{"compound": "β-Ge3N4", "space_group": "P63/m", "system": "biaxial ε∥ = -0.5%, (0001) plane", "method": "r2SCAN", "theoretical smallest valence-to-conduction band gap at the same k-point [eV]": 2.706}
{"compound": "Pd4PtFeMn2", "space_group": "Pmm2", "method": "PBE", "remark": "not the ground state; doubtful: it includes the strain energy of another functional's geometry", "enthalpy of formation [eV atom⁻¹]": -0.19}
{"compound": "B7N4P3", "space_group": "R3m", "system": "biaxial ε∥ = -0.75%, (0001) plane", "method": "PBEsol", "V/N [A^3/atom]": 8.1}
{"compound": "ordered Sn0.6Ge0.4", "space_group": "P4/mbm", "system": "under uniaxial strain of +1% in the [110] direction", "method": "r2SCAN", "remark": "doubtful", "maximum first-shell bond length around germanium [angstrom]": 3.297}
{"compound": "TaVGe4", "space_group": "Pmc21", "system": "under uniaxial strain of +1% in the [001] direction", "method": "PBEsol", "density of states within about 0.4 eV of the Fermi energy [states/eV per atom]": 0.565, "E_strained − E_unstrained [meV per atom]": 0.820, "σ_uniaxial (tensile > 0) [GPa]": 1.897}
{"compound": "ordered Mg0.25Zn0.75O", "space_group": "P3m1", "system": "under uniaxial strain of +0.8% in the [1-100] direction", "method": "PET-OMAD-S+D3(BJ) (machine-learned potential)", "V/N [A^3/atom]": 11.6}
{"compound": "Sn2GeSi3N8", "space_group": "C2", "system": "-1.6% biaxial strain in the (001) plane", "method": "PBE", "lattice parameter a [angstrom]": 9.566, "b lattice parameter [angstrom]": 6.813, "lattice constant c [angstrom]": 6.810, "ρ [g/cm^3]": 5.217, "mean nearest-neighbour (NN) spacing [angstrom]": 1.793, "minimum first-shell coordination distance d_min of N [angstrom]": 1.737}
{"compound": "ordered WS0.5Se0.75Te0.75", "space_group": "P3m1", "method": "r²SCAN+rVV10+SOC", "remark": "doubtful: it includes the strain energy of another functional's geometry", "enthalpy of formation [eV atom⁻¹]": -0.43}
{"compound": "CoSb2Te4", "system": "sheet", "method": "PBE", "vacuum work function [eV]": 4.11}
{"compound": "PtPdCoMn", "space_group": "Pmm2", "method": "MACE-MPA-0 (machine-learned potential)", "remark": "not the ground state", "enthalpy of formation [eV atom⁻¹]": -0.16}
{"compound": "D022 Ni3V", "system": "P = 3 GPa", "method": "MACE-MPA-0 (machine-learned potential)", "V/N [A^3/atom]": 11.2, "measured": "Ni3V (I4/mmm) at ambient pressure: volume 11.31 Å³/atom (diffraction)"}
{"compound": "Li4Cr3CoO8", "space_group": "P2", "method": "PBE+U", "lattice parameter a [angstrom]": 5.062, "b lattice parameter [angstrom]": 5.831, "lattice constant c [angstrom]": 5.118, "conventional unit cell angle β [°]": 109.2}